Simulation summary

Crystal & Space group & System & Theory & Remark & Result & measured \\
\hline
monoclinic Ba4 Cu1 O6 Zn1 & C2/m, No. 12 & - & PBEsol & - & min. optical phonon freq. at Γ (imag. as negative) 72.09 1/cm & - \\
HfTi3O8 & C222 & - & HSE06 & - & computed direct band gap 3.810 eV & - \\
rhombohedral Al1 B2 Fe1 O6 & R3̄, No. 148 & - & PBEsol & not the ground state; without LO-TO splitting & highest phonon wavenumber at q = 0 (without LO–TO splitting) 1220 1/cm & - \\
Ag (silver) & - & -1.5% equibiaxial strain in (111) & optB88-vdW & - & cell volume per atom 17 Å³/atom & unstrained Ag (Fm-3m): volume 17.06 Å³/atom (diffraction) \\
tetragonal Cd1 K2 S4 Sn1 & I4̄2m, No. 121 & - & r2SCAN+D3(BJ)-ATM & - & ⟨ε_∞⟩ 4.490; n_∞ (orientational average) 2.119; birefringence (n_e − n_o) 0.275 & - \\
Sr2AsBr & R-3m & +3.6% biaxial strain in the (0001) plane & r²SCAN & - & out-of-plane strain normal to (0001) -3.082 % & - \\
Sr4ZrPb3O12 & P-1 & -0.8% biaxial strain in the (010) plane & PBEsol & - & cell volume per atom 14 Å³/atom & - \\
orthorhombic C2 Ge2 Pb3 Sn1 & Pmm2, No. 25 & - & SOGGA & - & cell volume per atom 24 Å³/atom & - \\